{"compound": "CoPtPdNi", "space_group": "P2/m", "method": "MACE-MPA-0 (machine-learned potential)", "G_VRH [GPa]": 87.15, "modulus of elasticity (Hill average) [GPa]": 228.4, "Voigt-Reuss-Hill Poisson ratio ν_VRH": 0.311, "polycrystalline longitudinal elastic wave velocity v_l [km/s]": 4.977, "aggregate shear-wave velocity V_S [km/s]": 2.609, "elastic Debye temperature θ_D [K]": 364.1}
{"compound": "δ-niobium mononitride", "system": "on the lattice of HfN", "method": "MACE-MPA-0 (machine-learned potential)", "G_VRH [GPa]": 54.55, "modulus of elasticity (Hill average) [GPa]": 151.6, "single-crystal elastic constant C11 [GPa]": 438.0, "single-crystal elastic constant C12 [GPa]": 123.3, "single-crystal elastic constant C44 [GPa]": 21.71, "Voigt-Reuss-Hill Poisson ratio ν_VRH": 0.389, "lab value": "unstrained NbN (Fm-3m): shear modulus 165 GPa (Voigt average of elastic constants measured by neutron scattering), Young's modulus 400 GPa (sound velocity), C11 608 GPa (295 K, neutron scattering), C12 134 GPa (295 K, neutron scattering), C44 117 GPa (295 K, neutron scattering), Poisson's ratio 0.26 (sound velocity)"}
{"compound": "Ti5In11", "space_group": "P4mm", "method": "PET-OMAD-S (machine-learned potential)", "G_VRH [GPa]": 37.91, "modulus of elasticity (Hill average) [GPa]": 99.24, "single-crystal elastic constant C11 [GPa]": 128.7, "single-crystal elastic constant C12 [GPa]": 67.79, "single-crystal elastic constant C13 [GPa]": 65.59, "single-crystal elastic constant C33 [GPa]": 123.5}
{"compound": "YRh2Zn3", "space_group": "P6/mmm", "method": "PET-OMAD-S (machine-learned potential)", "G_VRH [GPa]": 51.41, "modulus of elasticity (Hill average) [GPa]": 136.3, "single-crystal elastic constant C11 [GPa]": 174.0, "single-crystal elastic constant C12 [GPa]": 91.87, "single-crystal elastic constant C13 [GPa]": 104.3, "single-crystal elastic constant C33 [GPa]": 247.9}
{"compound": "Fe2Pd8Ni", "space_group": "C2/m", "method": "EAM (force field)", "G_VRH [GPa]": 53.94, "modulus of elasticity (Hill average) [GPa]": 147.9, "Voigt-Reuss-Hill Poisson ratio ν_VRH": 0.371, "polycrystalline longitudinal elastic wave velocity v_l [km/s]": 4.875, "aggregate shear-wave velocity V_S [km/s]": 2.208, "elastic Debye temperature θ_D [K]": 307.9}
{"compound": "Au2AgCu2Sn2", "space_group": "C2/m", "method": "PET-OMAD-S (machine-learned potential)", "G_VRH [GPa]": 14.00, "modulus of elasticity (Hill average) [GPa]": 40.15, "Voigt-Reuss-Hill Poisson ratio ν_VRH": 0.434, "polycrystalline longitudinal elastic wave velocity v_l [km/s]": 3.218, "aggregate shear-wave velocity V_S [km/s]": 1.100, "elastic Debye temperature θ_D [K]": 142.7}
{"compound": "V6RhGa", "space_group": "Pm-3", "method": "PET-OMAD-S (machine-learned potential)", "G_VRH [GPa]": 78.00, "modulus of elasticity (Hill average) [GPa]": 205.5, "single-crystal elastic constant C11 [GPa]": 316.6, "single-crystal elastic constant C12 [GPa]": 123.2, "single-crystal elastic constant C44 [GPa]": 67.53, "Voigt-Reuss-Hill Poisson ratio ν_VRH": 0.318}
{"compound": "NbPt2", "space_group": "Fd-3m", "system": "on the lattice of NbNi2", "method": "PET-OMat-S (machine-learned potential)", "G_VRH [GPa]": 284.7, "modulus of elasticity (Hill average) [GPa]": 757.4, "single-crystal elastic constant C11 [GPa]": 1036, "single-crystal elastic constant C12 [GPa]": 596.5, "single-crystal elastic constant C44 [GPa]": 338.7, "Voigt-Reuss-Hill Poisson ratio ν_VRH": 0.330}
{"compound": "InGaAlSb3", "space_group": "Cm", "method": "SevenNet-0 (machine-learned potential)", "G_VRH [GPa]": 14.02, "modulus of elasticity (Hill average) [GPa]": 37.75, "Voigt-Reuss-Hill Poisson ratio ν_VRH": 0.346, "empirically predicted hardness H_V [GPa]": 2.117, "polycrystalline longitudinal elastic wave velocity v_l [km/s]": 3.466, "aggregate shear-wave velocity V_S [km/s]": 1.682}
{"compound": "Ga3PAs2", "space_group": "I-4m2", "system": "on the lattice of In3PAs2", "method": "DFT-r2SCAN", "G_VRH [GPa]": 32.70, "modulus of elasticity (Hill average) [GPa]": 63.88, "single-crystal elastic constant C11 [GPa]": 66.89, "single-crystal elastic constant C12 [GPa]": -5.52, "single-crystal elastic constant C13 [GPa]": 0.54, "single-crystal elastic constant C33 [GPa]": 58.29}
{"compound": "ordered Na2.5Li0.5Sb0.5As0.5", "space_group": "R3m", "method": "PET-OMat-S (machine-learned potential)", "G_VRH [GPa]": 7.44, "modulus of elasticity (Hill average) [GPa]": 19.66, "single-crystal elastic constant C11 [GPa]": 36.12, "single-crystal elastic constant C12 [GPa]": 20.03, "single-crystal elastic constant C13 [GPa]": 4.66, "single-crystal elastic constant C33 [GPa]": 36.14}
{"compound": "Pd4Ag3Sn2", "space_group": "C2/m", "method": "PET-OMat-S (machine-learned potential)", "G_VRH [GPa]": 25.11, "modulus of elasticity (Hill average) [GPa]": 70.30, "Voigt-Reuss-Hill Poisson ratio ν_VRH": 0.400, "polycrystalline longitudinal elastic wave velocity v_l [km/s]": 3.782, "aggregate shear-wave velocity V_S [km/s]": 1.545, "elastic Debye temperature θ_D [K]": 201.3}
{"compound": "Zr3Pt2NiSi3", "space_group": "P3m1", "system": "on the lattice of Ti3Pt2NiSi3", "method": "PET-OMat-S (machine-learned potential)", "G_VRH [GPa]": 85.77, "modulus of elasticity (Hill average) [GPa]": 229.9, "single-crystal elastic constant C11 [GPa]": 348.5, "single-crystal elastic constant C12 [GPa]": 183.5, "single-crystal elastic constant C13 [GPa]": 183.3, "single-crystal elastic constant C33 [GPa]": 365.8}
{"compound": "thallous sulfide", "space_group": "P-3m1", "system": "on the lattice of Tl2Se", "method": "PET-OMAD-S (machine-learned potential)", "remark": "doubtful: a control may not isolate what it is meant to, or may not be quite as described", "G_VRH [GPa]": 8.43, "modulus of elasticity (Hill average) [GPa]": 21.03, "single-crystal elastic constant C11 [GPa]": 29.62, "single-crystal elastic constant C12 [GPa]": 7.01, "single-crystal elastic constant C13 [GPa]": 10.56, "single-crystal elastic constant C33 [GPa]": 14.62}
{"compound": "C6H5IN2", "space_group": "P-1", "method": "rVV10", "G_VRH [GPa]": 3.94, "modulus of elasticity (Hill average) [GPa]": 10.31, "Voigt-Reuss-Hill Poisson ratio ν_VRH": 0.307}
{"compound": "ordered In0.75Al0.25P0.5As0.5", "space_group": "P3m1", "method": "PET-MAD-S 1.6 (machine-learned potential)", "G_VRH [GPa]": 30.78, "modulus of elasticity (Hill average) [GPa]": 79.55, "single-crystal elastic constant C11 [GPa]": 105.9, "single-crystal elastic constant C12 [GPa]": 48.04, "single-crystal elastic constant C13 [GPa]": 33.37, "single-crystal elastic constant C33 [GPa]": 133.0}
{"compound": "Fe3Ni", "space_group": "P4/mmm", "method": "EAM (force field)", "G_VRH [GPa]": 63.99, "modulus of elasticity (Hill average) [GPa]": 169.3, "energy relative to the R-3m phase [meV atom⁻¹]": 2.83, "Voigt-Reuss-Hill Poisson ratio ν_VRH": 0.323, "polycrystalline longitudinal elastic wave velocity v_l [km/s]": 5.509, "aggregate shear-wave velocity V_S [km/s]": 2.819}
{"compound": "RbYIn2I6", "space_group": "R3", "method": "SevenNet-l3i5 (machine-learned potential)", "remark": "doubtful: it relaxed to a cell whose proportions differ from the given one's by over 8%", "G_VRH [GPa]": 1.89, "modulus of elasticity (Hill average) [GPa]": 5.04, "single-crystal elastic constant C11 [GPa]": 7.04, "single-crystal elastic constant C12 [GPa]": 3.86, "single-crystal elastic constant C13 [GPa]": 4.16, "single-crystal elastic constant C33 [GPa]": 6.15}
{"compound": "Ta3MoCo2Cu2", "space_group": "P4mm", "method": "EAM (force field)", "remark": "doubtful: it relaxed to a cell whose proportions differ from the given one's by over 8%", "G_VRH [GPa]": 41.68, "modulus of elasticity (Hill average) [GPa]": 113.5, "single-crystal elastic constant C11 [GPa]": 236.4, "single-crystal elastic constant C12 [GPa]": 51.62, "single-crystal elastic constant C13 [GPa]": 122.3, "single-crystal elastic constant C33 [GPa]": 167.5}
{"compound": "Cs5AuO2Se", "space_group": "P4/mmm", "method": "DFT-PBEsol", "G_VRH [GPa]": 8.25, "modulus of elasticity (Hill average) [GPa]": 21.98, "single-crystal elastic constant C11 [GPa]": 37.80, "single-crystal elastic constant C12 [GPa]": 8.55, "single-crystal elastic constant C13 [GPa]": 13.87}
{"compound": "Hf6PdSn", "space_group": "P3", "method": "PET-OMAD-S (machine-learned potential)", "G_VRH [GPa]": 49.10, "modulus of elasticity (Hill average) [GPa]": 128.8, "single-crystal elastic constant C11 [GPa]": 175.7, "single-crystal elastic constant C12 [GPa]": 77.04, "single-crystal elastic constant C13 [GPa]": 88.49, "single-crystal elastic constant C33 [GPa]": 165.3}
{"compound": "La2AsSb", "space_group": "Fd-3m", "method": "PET-OMAD-S (machine-learned potential)", "G_VRH [GPa]": 33.24, "modulus of elasticity (Hill average) [GPa]": 86.13, "highest zone-center phonon frequency of the computed cell [cm⁻¹]": 174.9, "energy difference ΔE with respect to the R-3m ordered configuration [meV atom⁻¹]": -0.077, "Voigt-Reuss-Hill Poisson ratio ν_VRH": 0.295, "polycrystalline longitudinal elastic wave velocity v_l [km/s]": 4.274}
{"compound": "Fe2Co2Al7", "space_group": "C2/m", "method": "EAM (force field)", "G_VRH [GPa]": 22.95, "modulus of elasticity (Hill average) [GPa]": 63.28, "Voigt-Reuss-Hill Poisson ratio ν_VRH": 0.379, "polycrystalline longitudinal elastic wave velocity v_l [km/s]": 5.304, "aggregate shear-wave velocity V_S [km/s]": 2.345, "elastic Debye temperature θ_D [K]": 318.6}
{"compound": "Cu2ZnPbS2Se2", "space_group": "Fmm2", "method": "PET-MAD-S 1.6 (machine-learned potential)", "G_VRH [GPa]": 23.56, "modulus of elasticity (Hill average) [GPa]": 62.83, "Voigt-Reuss-Hill Poisson ratio ν_VRH": 0.333, "polycrystalline longitudinal elastic wave velocity v_l [km/s]": 4.033, "aggregate shear-wave velocity V_S [km/s]": 2.017, "elastic Debye temperature θ_D [K]": 239.4}
{"compound": "Ti2FeRuCo2Al2", "space_group": "P-4m2", "method": "SevenNet-l3i5 (machine-learned potential)", "G_VRH [GPa]": 65.22, "modulus of elasticity (Hill average) [GPa]": 177.3, "single-crystal elastic constant C11 [GPa]": 302.7, "single-crystal elastic constant C12 [GPa]": 152.4, "single-crystal elastic constant C13 [GPa]": 172.7, "single-crystal elastic constant C33 [GPa]": 289.5}
{"compound": "Sc4RhCo3", "space_group": "P4/mmm", "method": "SevenNet-l3i5 (machine-learned potential)", "G_VRH [GPa]": 26.95, "modulus of elasticity (Hill average) [GPa]": 75.86, "single-crystal elastic constant C11 [GPa]": 188.4, "single-crystal elastic constant C12 [GPa]": 109.0, "single-crystal elastic constant C13 [GPa]": 111.4, "single-crystal elastic constant C33 [GPa]": 187.8}
{"compound": "Pd2InPb3", "space_group": "Fmm2", "method": "PET-OMAD-S (machine-learned potential)", "G_VRH [GPa]": 22.21, "modulus of elasticity (Hill average) [GPa]": 60.54, "Voigt-Reuss-Hill Poisson ratio ν_VRH": 0.363, "polycrystalline longitudinal elastic wave velocity v_l [km/s]": 2.953, "aggregate shear-wave velocity V_S [km/s]": 1.370, "elastic Debye temperature θ_D [K]": 163.4}
{"compound": "Pt5SnSb", "space_group": "P4/mmm", "method": "SevenNet-l3i5 (machine-learned potential)", "G_VRH [GPa]": 35.73, "modulus of elasticity (Hill average) [GPa]": 100.3, "single-crystal elastic constant C11 [GPa]": 219.4, "single-crystal elastic constant C12 [GPa]": 155.3, "single-crystal elastic constant C13 [GPa]": 151.9, "single-crystal elastic constant C33 [GPa]": 199.1}
{"compound": "ordered Cs2Sr0.5Ca0.5MgBi2", "space_group": "Ama2", "method": "SevenNet-0 (machine-learned potential)", "remark": "doubtful: it relaxed to a cell whose proportions differ from the given one's by over 8%", "G_VRH [GPa]": 7.81, "modulus of elasticity (Hill average) [GPa]": 20.36, "highest zone-center phonon frequency of the computed cell [cm⁻¹]": 184.1, "energy difference ΔE with respect to the I-42m ordered configuration [meV atom⁻¹]": -4.614, "Voigt-Reuss-Hill Poisson ratio ν_VRH": 0.304, "polycrystalline longitudinal elastic wave velocity v_l [km/s]": 2.405}
{"compound": "CsClF6", "space_group": "R-3m", "method": "SevenNet-0 (machine-learned potential)", "G_VRH [GPa]": 5.03, "modulus of elasticity (Hill average) [GPa]": 13.49, "single-crystal elastic constant C11 [GPa]": 24.21, "single-crystal elastic constant C12 [GPa]": 11.00, "single-crystal elastic constant C13 [GPa]": 8.70, "single-crystal elastic constant C33 [GPa]": 21.58}
{"compound": "Li2HgGeS2Se2", "space_group": "Fmm2", "system": "on the lattice of Li2HgSiS2Se2", "method": "PET-MAD-S 1.6 (machine-learned potential)", "G_VRH [GPa]": 18.37, "modulus of elasticity (Hill average) [GPa]": 48.37, "Voigt-Reuss-Hill Poisson ratio ν_VRH": 0.317, "polycrystalline longitudinal elastic wave velocity v_l [km/s]": 3.803, "aggregate shear-wave velocity V_S [km/s]": 1.970, "elastic Debye temperature θ_D [K]": 233.2}
{"compound": "antimony triiodide", "space_group": "P-31m", "method": "rVV10", "G_VRH [GPa]": 7.28, "modulus of elasticity (Hill average) [GPa]": 18.78, "single-crystal elastic constant C11 [GPa]": 30.33, "single-crystal elastic constant C12 [GPa]": 10.21, "single-crystal elastic constant C13 [GPa]": 8.11}